Computed values

[HSE] zircon-type ScPO4 [I41/amd], +2.4% uniaxial strain along [100], other dimensions held: theoretical energy gap = 6.57 eV; vs lab value: unstrained ScPO4 (I41/amd): optical gap = 7.0 eV (single crystal, excitonic)
[GW (G0W0@HSE06)] Cd2Zn2SeTe3 [Fmm2], Fmm2 order: theoretical energy gap = 1.75 eV
[HSE] Ga₂SnGeO₇ [Cm, no. 8]: theoretical energy gap = 3.86 eV
[LDA] C₆H₁₆O₄P₂ [P1̄, no. 2], under 4 GPa pressure: theoretical energy gap = 3.14 eV
[vdW-DF-cx] SrPd2In [Pmma]: theoretical energy gap = 0.00 eV
[mBEEF] Pd5Ag2Te [I4mm]: theoretical energy gap = 0.00 eV
[PBEsol+DMFT] SrPdAuAsSb [P4/nmm, no. 129]: theoretical energy gap = 0.00 eV
[GGA-PBEsol] Mn-Fe-Co compound MnFe₃Co₃ [Fmm2, no. 42], +2.4% strain along [010], no Poisson relaxation: theoretical energy gap = 0.00 eV
[HSE06+D3] CH₃N₃O₂Se [P1̄, no. 2]: theoretical energy gap = 5.13 eV
[OFR2] MoTiSe₄ (molybdenum titanium selenide) [Cmmm, no. 65]: theoretical energy gap = 0.00 eV
[LDA] La2Co2PbGe3Si2 [Cm]: theoretical energy gap = 0.00 eV
[GGA-PBEsol] AlSb₂GaN₄ [I4̄, no. 82]: theoretical energy gap = 0.00 eV
[r2SCANh] SrTi₃O₇ (strontium titanium oxide) [P2₁/m, no. 11], uniaxial strain ε = +2% along [100]: theoretical energy gap = 3.74 eV
[M08-SO] MgHg₅S₃Te₃ [P3m1, no. 156]: theoretical energy gap = 1.40 eV
[r2SCAN+rVV10] γ-TiAl [P4/mmm, no. 123]: theoretical energy gap = 0.00 eV; vs lab value: TiAl (phase not stated): band gap = 0 eV (metallic, no gap)
[LDA] Ta5Al [C2/m], at 3 GPa: theoretical energy gap = 0.00 eV